Simulation summary

compound  symmetry  system  lab value  functional  remark  result
Mg4ZnCdS6  C2/m  at 10 GPa  -  DFT (r2SCAN)  without LO-TO splitting  maximum zone-center phonon frequency (no LO-TO splitting) 421 1/cm
MgCd2Sn2Se5  R3m  -  -  DFT (PBEsol)  -  average DOS within approximately ±0.2 eV of the Fermi level 0.055 states/eV per atom
NaBeBi  #194  -  -  BEEF-vdW  -  cell volume per atom 25.5 Å³/atom
Zn₆SeTe₅  #25  -  -  DFT (r2SCAN)  without LO-TO splitting  maximum zone-center phonon frequency (no LO-TO splitting) 211 1/cm
Zn2Sn2P3As  C2  -  -  DFT (r2SCAN)  -  reciprocal of the direction-averaged inverse hole effective mass 0.183 m₀; Hill-averaged shear modulus GH 41.53 GPa; isotropic Young's modulus in the Voigt–Reuss–Hill (VRH) scheme 104.2 GPa; polycrystalline Poisson's ratio ν (Hill average) 0.254; longitudinal acoustic velocity (polycrystalline average) 5.129 km s⁻¹; polycrystalline transverse sound velocity 2.945 km s⁻¹
PbMnBr2I2  C2/m  -  -  PBEsol+DMFT  -  maximum PM-phase persistent d-shell moment 4.877 μ_B; max. d-shell μ_inst 4.889 μ_B
Cu3Te  Pm-3m  -  -  hybrid DFT (HSE06)  -  calculated bandgap 0.00 eV
MgPt₂Ni  #65  -  -  hybrid DFT (HSE06)  -  magnetic moment per atom 0.38 μB/atom
ordered NbSe₀.₇₅S₀.₂₅  #187  under an applied pressure of 5 GPa  -  DFT (r2SCAN)  -  relative volume change -3.074 %
InAlO₃  #160  under an applied pressure of 6 GPa  -  DFT (r2SCAN)  -  cell volume per atom 10.6 Å³/atom
Ta₃Au  #65  -  -  hybrid DFT (HSE06)  -  average DOS within approximately ±0.2 eV of the Fermi level 0.644 states/eV per atom; mean Fermi speed 4.389 10⁵ m/s
KCe₂FeO₆  #148  -  -  hybrid DFT (HSE06)  doubtful: the run may have ended in a false, metastable or unconverged electronic or spin state  magnetic moment per atom 0.10 μB/atom
LiInP  #164  -  -  PET-OMat-S (machine-learned potential)  -  lowest Γ-point phonon frequency excluding acoustic modes (imaginary reported as negative) 55.73 1/cm
Ga7Sb5As2  R3m  at 1 GPa  -  PET-OMAD-S+D3(BJ) (machine-learned potential)  without LO-TO splitting  maximum zone-center phonon frequency (no LO-TO splitting) 263 1/cm
yttrium sulfide fluoride  #187  -  YSF (P63/mmc): volume = 19.75 Å³/atom (diffraction)  PET-MAD-S 1.6 (machine-learned potential)  -  cell volume per atom 16.9 Å³/atom
TiAl3-type Pd₃In  -  biaxial ε∥ = +1%, (110) plane  -  DFT (PBEsol)  -  average DOS within approximately ±0.2 eV of the Fermi level 0.455 states/eV per atom; mean Fermi speed 5.847 10⁵ m/s; E_strain 2.157 meV per atom; ⟨σ∥⟩ (tension positive) 2.189 GPa